Calculated properties

Si<sub>5</sub>C<sub>3</sub> (P-43m) (pressure: 2 GPa) was studied in r2SCAN, where its lattice parameter a equals 4.628 Å, its theoretical density equals 2.956 g/cc, its ⟨d<sub>NN</sub>⟩ equals 1.982 Å and its average C-site bond length (4 nearest neighbors) equals 1.956 Å. Within MACE-MPA-0+D3(BJ) (machine-learned potential), Zr<sub>3</sub>Si<sub>3</sub>N<sub>8</sub> (R3) (-0.5% axial strain in the [0001] direction) is found to have a volume of 12 Å^3/atom. PbSnSSe (P4/mmm) (-1% axial strain in the [110] direction) was studied in LDA, where its volume equals 25 Å^3/atom. Within LDA, CdMnSeTe (Cm) (+1.5% axial strain in the [100] direction) is found to have a largest single-site spin moment (m<sub>max</sub>) of 4.183 μ_B. Within r2SCAN, orthorhombic Ca<sub>2</sub>Sn (shear strain of +0.75% between the [010] and [100] directions) is found to have a strain energy E<sub>s</sub> of 0.162 meV/atom and a shearing stress of 0.216 GPa. Within MS2, ScCrC<sub>2</sub> (P6<sub>3</sub>/mmc) (remark: doubtful: it includes the strain energy of another functional's geometry) is found to have an enthalpy of formation of -0.3 eV per atom. rutile HfO<sub>2</sub> was studied in r2SCAN, where its conduction-band effective mass equals 0.77 mₑ. InSb was studied in PBEsol, where its enthalpy of formation equals -0.1 eV per atom. In the lab, it shows a formation enthalpy of -30.5 kJ/mol (zincblende, 300 K). Within PBEsol, GeSiC<sub>2</sub> (R3m) ((11-20) biaxial strain, ε = +1%) is found to have a volume of 11 Å^3/atom. Cs2SnI6 (Fm-3m) was studied in LDA, where its volume equals 39 Å^3/atom. In the lab, it shows a volume of 43.67 Å³/atom (293 K, diffraction). Sc2InGaS6 (P-3m1) was studied in PBE, where its theoretical band gap equals 0.4 eV. hcp Al (P63/mmc) was studied in revPBE+D3(BJ), where its near-Fermi-level density of states (DOS, window half-width ≈ 0.2 eV) equals 0.395 states/eV per atom and its mean Fermi speed equals 14.71 10⁵ m/s. Ga2AlN2As (P3m1) (+1.2% uniaxial strain along [11-20]) was studied in MACE-MPA-0 (machine-learned potential), where its strain energy E<sub>s</sub> equals 0.705 meV/atom and its applied uniaxial stress (σ > 0 for tension) equals 1.310 GPa. Within r2SCAN, Hf<sub>3</sub>TaSi<sub>8</sub> (C222) is found to have a volume of 16 Å^3/atom. Ni<sub>9</sub>Al<sub>2</sub>Ge (P4/mmm) ((100) biaxial strain, ε = +2.25%) was studied in SevenNet-l3i5 (machine-learned potential), where its strain energy E<sub>s</sub> equals 6.494 meV/atom and its direction-averaged in-plane stress σ<sub>ip</sub> (positive for tension) equals 3.880 GPa. Within PBE, AlN (Fm-3m) is found to have a volume of 8 Å^3/atom. Measurements on AlN (P63mc) find a volume of 10.43 Å³/atom (diffraction).